DFT (r2SCAN) gives KGa in Pnma (remark: doubtful) an electronic density of states near the Fermi level (within about 0.2 eV) of 0.138 states/eV per atom.
vdW-DF-cx gives MnP-type ZrTe an average volume per atom of 24.4 Å3/atom. In experiments on it, the volume is 24.20 Å³/atom (293 K, diffraction).
DFT (r2SCAN) predicts that a neutral V vacancy (14-fold site) in V8W5 in R-3m (52-atom cell) has a max. displacement of host atoms of 1.134 Å.
hybrid DFT (HSE06) predicts that Zr2Ti2CuAg in P4mm has an average volume per atom of 18.3 Å3/atom.
DFT (r2SCAN) predicts that the point defect Ru_Y (17-fold site) in YSi3 in I4/mmm (1 in 8) (remark: doubtful) has a substitution energy E_sub of 2.41 eV.
hybrid DFT (HSE06) gives a (11-20)-cut slab of HfTiNi2 (about 8 Å thick (on the ordered crystal's own axes)) a calculated Eg of 0.00 eV.
PET-OMAD-S (machine-learned potential) gives a neutral Au vacancy (site 2 of 2) in TaAu4 in C2/m (30-atom cell, Au-rich) an E_f of 1.12 eV.
hybrid DFT (HSE06) predicts that Ta3Au(1 1 0) surface in P4/mmm (9.5 Å film) has a work function of 4.69 eV.
MACE-MPA-0 (machine-learned potential) predicts that LuNbO4(0 0 1) surface in C2/m (6.7 Å film) has a surface energy σ of 1.03 J/m².
hybrid DFT (HSE06) gives In3Al3B2N8 in Cmm2 a calculated largest eigenvalue gap in the neighborhood of the Fermi level of 2.281 eV and a calculated E_LUMO − E_HOMO of 2.281 eV.
DFT (r2SCAN) predicts that SnCdSSe in Pmmn has an average volume per atom of 23.9 Å3/atom.
DFT (PBEsol) gives a neutral Se interstitial in Cd8S3Se5 in P3m1 (48-atom cell, from the pure elements) an E_f of 1.40 eV.
hybrid DFT (HSE06) predicts that Ga4Al3P7 in I-4m2 has a calculated largest eigenvalue gap in the neighborhood of the Fermi level of 2.313 eV and a calculated E_LUMO − E_HOMO of 2.313 eV.
r²SCAN+D3(BJ) gives VPt2S4Te2 in P-1 an electronic density of states near the Fermi level (within about 0.4 eV) of 0.349 states/eV per atom, a spin polarization near the Fermi level of 49.38 % and a maximum site-projected spin moment of 1.612 Bohr magnetons.
HISS gives a (10-10) film of Zr6AlAs2 (about 13 Å thick (on the ordered crystal's own axes), with Hf for the outermost Zr) a calculated Eg of 0.00 eV.
rVV10 predicts that Zr2TiSn2Se10 in P3m1 has a calculated E_LUMO − E_HOMO of 0.020 eV.
DFT (PBEsol) gives ZrNbIr10 in C2/m a bulk modulus of 335 GPa.
DFT (PBEsol) gives CuIn2AsS2(1 0 0) surface in I-4m2 (6.1 Å film) (remark: doubtful) a work function of 4.52 eV.
r²SCAN+rVV10 predicts that TaNiSi in R-3m has an average volume per atom of 14.9 Å3/atom.
AM05 gives Ba8AuAg3 in R-3m an electronic density of states near the Fermi level (within about 0.4 eV) of 0.691 states/eV per atom.
BEEF-vdW predicts that Mn substituting for Pt in TaPtCuZn in F-43m (1 in 8) has an electronic density of states near the Fermi level (within about 0.4 eV) of 0.522 states/eV per atom.
r²SCAN+rVV10 gives a neutral Rb vacancy (site 3 of 3) in Rb3KCu2P2 in Pm (32-atom cell) (remark: doubtful) a cell spin magnetic moment of 0.983 Bohr magnetons.
hybrid DFT (HSE06) predicts that Ba2GaSn6 in Fm-3m has an electronic density of states near the Fermi level (within about 0.4 eV) of 0.414 states/eV per atom.
DFT (PBEsol) gives a neutral Mn-on-Ga antisite in TaMnGa2 in P4/mmm (32-atom cell, from the pure elements) an E_f of 0.21 eV.
vdW-DF3-opt2 gives the (100) surface of Hg3Zn2Te5 in C2 (20.0 Å film) (remark: doubtful: it includes the strain energy of another functional's geometry) a surface energy σ of 0.49 J/m².
DFT (r2SCAN) predicts that a neutral Y-on-La antisite (site 1 of 3) in La5Y3Sb8 in R-3m (32-atom cell) has an average displacement of first-nearest-neighbor atoms away from the defect site of -0.073 Å and a max. displacement of host atoms of 0.074 Å.
DFT (r2SCAN) gives K2Cu2SiC3 in I4mm an effective mass of electrons of 0.45 mₑ.
PBEsol+DMFT gives Mg3RhAg2(1 0 1) surface in P4/mmm (9.1 Å film) a calculated Eg of 0.00 eV.
OFR2 predicts that the point defect W_Ti (site 1 of 2) in Ti4MoC5 in R-3m (1 in 16) (remark: doubtful: it includes the strain energy of another functional's geometry) has a substitution energy E_sub of 1.46 eV.
vdW-DF gives PtNi6Zn2(1 0 0) surface in C2/m (3.8 Å film) a work function of 3.78 eV.
HISS gives the (100) surface of HfNb4N5 in I4/m (10.5 Å film) (remark: doubtful: it includes the strain energy of another functional's geometry) a surface energy σ of 1.97 J/m².
r²SCAN+D4 predicts that the point defect In_Cd (next to 4 Se) in Cd3Zn2Se2Te3 in Cm (1 in 9) (remark: doubtful: it includes the strain energy of another functional's geometry) has a substitution energy E_sub of 1.02 eV.